DFT results

Within GGA-PBE, chalcopyrite lithium gallium telluride is found to have a cell volume per atom of 30.7 A^3/atom. Within HSE, Rb₂AgFeCl₆ (space group Fm3̄m) is found to have a cell volume per atom of 26.8 A^3/atom. ZrMoTe2S2 (space group P3m1) was studied in r²SCAN, where its cell volume per atom equals 26.0 A^3/atom. CdAs₂Te₄ (space group R3̄m) was studied in r²SCAN, where its cell volume per atom equals 29.2 A^3/atom. K2CeS3 (space group Cmmm) was studied in r²SCAN, where its cell volume per atom equals 29.9 A^3/atom. B2 NiGa was studied in r²SCAN, where its cell volume per atom equals 11.9 A^3/atom. In the lab, it shows a volume of 12.02 Å³/atom (diffraction). Within r²SCAN, VCo₅Pt₂ (space group Pmmn) is found to have a cell volume per atom of 12.2 A^3/atom. Ta₃GeC (space group Cmcm) was studied in r²SCAN, where its cell volume per atom equals 14.5 A^3/atom. Within optB86b-vdW, Rb₂MgSbI (space group P4/nmm) is found to have a cell volume per atom of 39.2 A^3/atom. V4WO13 (space group Pmm2) was studied in r²SCAN, where its cell volume per atom equals 12.9 A^3/atom. Within GGA-PBE, Sc₂Pt (space group Pnma) is found to have a cell volume per atom of 20.6 A^3/atom. Measurements on it find a volume of 20.24 Å³/atom (diffraction). Within GGA-PBE, Yb₂Be₂Al₂O₇ (space group R3̄m) is found to have a cell volume per atom of 14.7 A^3/atom. ErRuSn (space group Pnma) was studied in GGA-PBE, where its cell volume per atom equals 21.0 A^3/atom. Within r²SCAN, Mn3O4 (space group Cmmm) is found to have a cell volume per atom of 11.1 A^3/atom. Experimentally, Mn3O4 (I41/amd) has a volume of 11.22 Å³/atom (diffraction). Na₂IrO₄ (space group C2/c) was studied in r²SCAN, where its cell volume per atom equals 12.7 A^3/atom. Bh-ordered CoPt was studied in r²SCAN, where its cell volume per atom equals 13.4 A^3/atom. Experimentally, CoPt (P4/mmm) has a volume of 13.34 Å³/atom (diffraction). La₅AgTi₂O₇S₅ (space group Pnma) was studied in r²SCAN, where its cell volume per atom equals 17.9 A^3/atom. When it is measured, the volume is 17.91 Å³/atom (diffraction). Within GGA-PBE, Hf₃InN (space group Pm3̄m) is found to have a cell volume per atom of 17.9 A^3/atom. Within r2SCAN+rVV10, Tl₄BiO₂F₃ (space group P4/nmm) is found to have a cell volume per atom of 21.0 A^3/atom. yttrium oxyhydroxide (space group Pmn2₁) was studied in GGA-PBE, where its cell volume per atom equals 11.8 A^3/atom. LuRu₂B₆ (space group Immm) was studied in GGA-PBE, where its cell volume per atom equals 9.8 A^3/atom. La₂BiI (space group P6₃/mmc) was studied in GGA-PBE, where its cell volume per atom equals 36.6 A^3/atom. As₃P (space group R3) was studied in r²SCAN, where its cell volume per atom equals 23.2 A^3/atom. Within r²SCAN, Gd₃TlC (space group Pm3̄m) is found to have a cell volume per atom of 24.6 A^3/atom.